First-principles data

K4Ge(P2S6)2 in C2/c, #15 | r2SCAN+rVV10 | atomic volume 25 Å3/atom; vs experiment: volume = 25.91 Å³/atom (293 K, diffraction)
CaPa2N4 in Fd-3m | r²SCAN | formation enthalpy -1.8 eV atom⁻¹
Ca3P2 in Pnma, #62 | r²SCAN | net spin moment 0.0 μB per atom
RbGeF3 in P2_1/m, #11 | r²SCAN | ε_∞ 2.35 | min ω_opt(Γ) 42 cm^-1 | wavenumber of the highest vibrational mode at the Brillouin zone center with TO–LO splitting 582 cm^-1
Hg2Mo2O7 in P-1, #2 | an independent-particle absorption spectrum (r2SCAN, shifted to HSE06's gap) | refractive-index anisotropy at 589 nm 0.359 | refractive index at a wavelength of 589 nm 2.31 | calculated absorption onset offset E_onset − E_g 0.21 eV
ThNi2P2 in P4/nmm | r²SCAN | theoretical density 9.04 g/cc | energy above the lowest-energy combination of other phases 44 meV/atom | E_coh 5.48 eV atom⁻¹ | DOS at the Fermi level 0.43 per eV per atom
Bi2Te2Se in P-3m1, #164 | rev-vdW-DF2 | net spin moment 0.0 μB per atom
Ge2TeO6 in P-31m, #162 | HSE06 | formation enthalpy -1.3 eV atom⁻¹